Simulation summary

- FeCo2Ni (space group I-4m2), (100) surface, 3.5 Å film: PBEsol magnetic moment 1.80 μB/atom
- alpha-LiAlO2 (space group R-3m), (11-20) surface, 7.1 Å film: HSE06@PBE ionization potential 7.00 eV
- Rh3Te2 (space group Cmcm), (100) surface, 7.4 Å film: PET-OMat-S (machine-learned potential) surface energy 0.76 J/m2
- tetragonal Ca2 Cl2 Cu1 O2(100) slab (space group I4/mmm), film thickness 9.5 Å: MACE-MPA-0 (machine-learned potential) surface energy 0.81 J/m2
- MnP-type PtGe(100) slab (space group Pnma), film thickness 8.7 Å: LDA (remark: doubtful: it includes the strain energy of another functional's geometry) surface energy 1.88 J/m2
- cubic In1 N1(110) slab (space group F4̄3m), film thickness 3.6 Å: RPBE (remark: doubtful: it includes the strain energy of another functional's geometry) surface energy 0.91 J/m2
- Co2Ni2HfZrSi4 (space group C222): MACE-MPA-0 (machine-learned potential) formation energy -0.78 eV/atom
- tetragonal Ge1 S2 Sc2 Te2 (space group I4̄m2): MACE-MPA-0 (machine-learned potential) formation energy -0.94 eV/atom
- orthorhombic Mg2 O3 Zn1(001) slab (space group Immm), film thickness 18.1 Å: PBEsol calculated band gap 1.45 eV
- hexagonal Gd2O3 (space group P-3m1), (0001) surface, 11.7 Å film: r2SCAN electron affinity 1.98 eV [experimental value: Gd2O3 (Ia-3): electron affinity = 2.5 eV]
- orthorhombic Hf1 N3 Ti1 Zr1 (space group Imm2), neutral V(Ti), supercell size: 30 atoms: PBEsol density of states within about 0.4 eV of the Fermi level 0.292 states/eV per atom
- monoclinic ordered PdNiSi₀.₅Ge₁.₅ (space group Pm), Al(Si), substitution level 1/4: r2SCAN density of states within about 0.4 eV of the Fermi level 0.309 states/eV per atom
- CaCl2 (space group R-3m), Se substituting for Cl, 1 in 32: r2SCAN+D3(BJ) substitution energy 3.74 eV
- stishovite (SiO₂), (110) surface plane, film thickness 12.0 Å: PBE ionization potential 7.98 eV [experimental value: SiO2 (amorphous): ionisation energy = 9.4 eV]
- fluorite-type CoSi₂(111) slab (space group Fm3̄m), film thickness 15.3 Å: r2SCAN density of states within about 0.2 eV of the Fermi level 0.448 states/eV per atom
- trigonal N1 Nb1 Ta1(112̄0) slab (space group P3m1), film thickness 6.2 Å: r2SCAN (remark: doubtful: it includes the strain energy of another functional's geometry) surface energy 2.77 J/m2
- rhombohedral Cr2 N5 Ti3 (space group R3̄m): MACE-MPA-0 (machine-learned potential) (remark: not the ground state) formation energy -1.22 eV/atom
- cubic SrZrO3 (space group Pm-3m): rigid-ion Morse (force field) bulk modulus 182 GPa [experimental value: SrZrO3 (Pnma): bulk modulus = 157 GPa (powder, quoted from McKnight et al. and Knight and Bull)]
- B2 RuAl (space group Pm-3m), (110) surface, 12.6 Å film: PW91 work function 4.75 eV
- monoclinic Ir1 O8 Ru3 (space group P2/m): r2SCAN mean distance from Ru to its 6 nearest neighbours 1.972 Å
- β-Mg₂Si(110) slab, film thickness 4.5 Å: WC (remark: doubtful: it includes the strain energy of another functional's geometry) surface energy 0.84 J/m2
- rhombohedral Lu1 O3 Y1 (space group R3c): PBEsol density 7.494 g/cm³, mean distance to the nearest neighbour 2.183 Å, lattice constant a 5.683 Å, mean distance from Y to its 6 nearest neighbours 2.282 Å
- rhombohedral Ge1 In2 Te4 (space group R3̄m), freestanding sheet, 1 layer thick: LDA (remark: doubtful: it includes the strain energy of another functional's geometry) formation energy -0.15 eV/atom
- alpha-SnO: r2SCAN+rVV10 formation energy -1.45 eV/atom [experimental value: formation enthalpy = -286 kJ/mol (tetragonal)]
- orthorhombic ordered Sn₀.₅Si₀.₅O₂(010) slab (space group Cmmm), film thickness 6.5 Å: r2SCAN+rVV10 (remark: doubtful: it includes the strain energy of another functional's geometry) surface energy 1.51 J/m2
- GeSnO4 (space group Cmmm), (010) surface, 13.3 Å film: HSE06@PBE calculated smallest direct gap 2.359 eV
- cubic Ni2 O4 Zn1 (space group Fd3̄m): HSE06 magnetic moment 0.29 μB/atom
- cubic F1 K1(001) slab (space group Fm3̄m), film thickness 15.9 Å: PBEsol ionization potential 6.06 eV [experimental value: F1 K1 (Fm-3m): ionisation energy = 10.44 eV (photoelectric threshold)]
- MnP-type PdSn(010) slab, film thickness 5.9 Å: PET-OMat-S (machine-learned potential) surface energy 0.88 J/m2
- trigonal S1 Se1 Sn1 (space group P3m1), freestanding sheet, 3 layers thick: PBE+D3(BJ) hole mass (harmonic mean over directions) 0.361 m_e
- rhombohedral Al2 Nb1 Ru4 Ti1 (space group R3̄m), Ge(Al), substitution level 1/8: r2SCAN (remark: doubtful) density of states within about 0.4 eV of the Fermi level 0.361 states/eV per atom
- trigonal C2 N4 Nb1 Ta4 V1 (space group P3m1): MACE-MPA-0 (machine-learned potential) elastic constant C44 59.06 GPa, highest zone-centre vibration of the computed cell 491.9 cm⁻¹